Calculations on Cd₄TeS₂Se (Cm, no. 8) with PET-OMat-S (machine-learned potential) yield a volume of 29.5 Å³/atom.
With PET-OMat-S (machine-learned potential), we obtain for YbCeSe₃ (Cmcm, no. 63) a volume of 26.6 Å³/atom. In experiments on YbCeSe3 (Cmcm), the volume is 25.98 Å³/atom (diffraction).
With DFT-HSE06, we obtain for HfZrNi₃ (Cmc2₁, no. 36) a volume of 15.0 Å³/atom.
With PET-OMAD-S (machine-learned potential), we obtain for V6Au (R-3) a volume of 13.5 Å³/atom.
Calculations on Rb₃HCl₂ (P3̄m1, no. 164) with DFT-HSE06 yield a volume of 34.0 Å³/atom.
Calculations on In₂SeS (P6₃mc, no. 186) with PET-OMat-S+D3(BJ) (machine-learned potential) yield a volume of 27.8 Å³/atom.
Calculations on SrIrBN (P4/nmm) with DFT-r2SCAN yield a volume of 14.3 Å³/atom.
With BEEF-vdW, we obtain for Pt₂Ni₅Al₇ (P2/m, no. 10) a volume of 13.0 Å³/atom.
With DFT-r2SCAN, we obtain for LiScPdSn (F4̄3m, no. 216) a volume of 17.1 Å³/atom.
Calculations on Cu3AgCd2Ge2S4Se4 (C2) with PET-OMat-S (machine-learned potential) yield a volume of 22.8 Å³/atom.
Calculations on W3S2 (I4/mmm) with r2SCAN+rVV10 yield a volume of 16.6 Å³/atom.
With DFT-PBEsol, we obtain for Sr₂ZrSnO₆ (P2₁/c, no. 14) a volume of 13.4 Å³/atom.
With DFT-PBEsol, we obtain for BaNi₃ (R3̄m, no. 166) a volume of 18.7 Å³/atom.
Calculations on Hf3Co2Cu (P4/mmm) with PET-OMat-S (machine-learned potential) yield a volume of 16.1 Å³/atom.
With DFT-PBEsol, we obtain for Zr₂Ta₃Ir (P6₃/mmc, no. 194) a volume of 18.9 Å³/atom.
Calculations on Hf₂CuAuZn₈ (Immm, no. 71) with DFT-PBEsol yield a volume of 15.1 Å³/atom.